ScAgSe₂ in P-3m1 was studied in BEEF-vdW, where its average volume per atom equals 22.7 Å^3/atom.
As measured, unstrained AuSn4 (Aea2) has a volume of 24.84 Å³/atom (diffraction). Within hybrid DFT (HSE06), η-AuSn₄ in Ccce (+1.6% (010) biaxial strain) is found to have an average volume per atom of 25.7 Å^3/atom.
Within hybrid DFT (HSE06), Mn₂Pd₃Cu in P4/mmm (remark: doubtful: it relaxed to a cell whose proportions differ from the given one's by over 8%) is found to have an average volume per atom of 14.8 Å^3/atom.
In experiments on unstrained MoPt2 (Immm), the volume is 14.77 Å³/atom (diffraction). Within DFT (r2SCAN), MoPt₂ in Immm (uniaxial [010] strain of -1%) is found to have an average volume per atom of 15.1 Å^3/atom.
Within MS-B86bl, BiSbNb₂O₈ in I-4 is found to have an average volume per atom of 13.3 Å^3/atom.
NaLiSrSe₂ in P3m1 was studied in AM05, where its average volume per atom equals 25.7 Å^3/atom.
Within SevenNet-l3i5 (machine-learned potential), ordered Ba₀.₅Sr₀.₅Ag₂GeSi in Amm2 is found to have an average volume per atom of 22.3 Å^3/atom.
Within MS1, ordered Ti₀.₅Zr₀.₅Zn in P4/mmm is found to have an average volume per atom of 16.7 Å^3/atom.
Sb2S2Te in C2/m was studied in optB86b-vdW, where its average volume per atom equals 26.9 Å^3/atom.
Ni₄Ag in R-3m was studied in EAM (force field), where its average volume per atom equals 12.4 Å^3/atom.
Within DFT (PBEsol), ordered YSe₀.₅S₀.₅ in R3m is found to have an average volume per atom of 21.9 Å^3/atom.
ordered Mg₀.₇₅Cd₀.₂₅S₀.₇₅Se₀.₂₅ in Cm was studied in hybrid DFT (HSE06), where its average volume per atom equals 24.2 Å^3/atom.
Within r2SCAN+rVV10, VNi2Ag in P4/mmm is found to have an average volume per atom of 12.6 Å^3/atom.
Within r2SCAN+D3(BJ)-ATM, Ag2GaBSSe3 in P1 (+2% biaxial strain in the (001) plane) is found to have an average volume per atom of 20.9 Å^3/atom.
Within PET-OMat-S (machine-learned potential), ordered GaP₀.₂₅As₀.₂₅Sb₀.₅ in Pmm2 is found to have an average volume per atom of 26.0 Å^3/atom.
Within DFT (PBEsol), Pd₃Cu in Pmm2 is found to have an average volume per atom of 13.9 Å^3/atom.
As measured, unstrained AgCNS (C2/c) has a volume of 17.71 Å³/atom (diffraction). Within DFT-LDA, AgCNS in R3m (uniaxial [1-100] strain of +0.5%) is found to have an average volume per atom of 20.5 Å^3/atom.
CsAlSeS in Ama2 (-0.5% uniaxial strain along [001]) was studied in TM, where its average volume per atom equals 34.7 Å^3/atom.
Within vdW-DF3-opt1, ordered Ba₀.₇₅Ca₀.₂₅ in P-6m2 is found to have an average volume per atom of 51.8 Å^3/atom.
Within DFT-LDA, SrCd₂Al₃ in P6/mmm is found to have an average volume per atom of 21.1 Å^3/atom.
Within DFT (PBEsol), Cu₂Pb₃Se₂Te₃ in R3m is found to have an average volume per atom of 25.3 Å^3/atom.
ZnSbSe in Pmn2₁ was studied in DFT (PBEsol), where its average volume per atom equals 22.5 Å^3/atom.
Within PET-MAD-S 1.6+D3(BJ) (machine-learned potential), ordered AgAlTe₀.₅Se₁.₅ in C2 is found to have an average volume per atom of 25.6 Å^3/atom.
Within optB88-vdW, SrPbSn2O6 in R3 is found to have an average volume per atom of 15.4 Å^3/atom.
CsRbSn₂O₃ in R-3m (-2.4% (10-10) biaxial strain) was studied in PET-OMAD-S (machine-learned potential), where its average volume per atom equals 23.4 Å^3/atom.
MgPbSn₄Se₆ in P2/m was studied in DFT (r2SCAN), where its average volume per atom equals 26.7 Å^3/atom.
Ba₂Ag₂Al in Immm was studied in rVV10, where its average volume per atom equals 30.7 Å^3/atom.
Within DFT (PBEsol), BaSrAl4O8 in P1 is found to have an average volume per atom of 14.3 Å^3/atom.
Pb5S4Te in R-3m was studied in PET-OMat-S (machine-learned potential), where its average volume per atom equals 28.6 Å^3/atom.
alpha-nitrogen (N) (pressurized to 1 GPa) was studied in MACE-MPA-0+D3(BJ) (machine-learned potential), where its average volume per atom equals 20.1 Å^3/atom.
ZnSnP₂ (zinc tin diphosphide) in R3m was studied in DFT (PBEsol), where its average volume per atom equals 22.3 Å^3/atom.
Within PET-MAD-S 1.6 (machine-learned potential), PoAlGaO₄ in I-4m2 is found to have an average volume per atom of 19.1 Å^3/atom.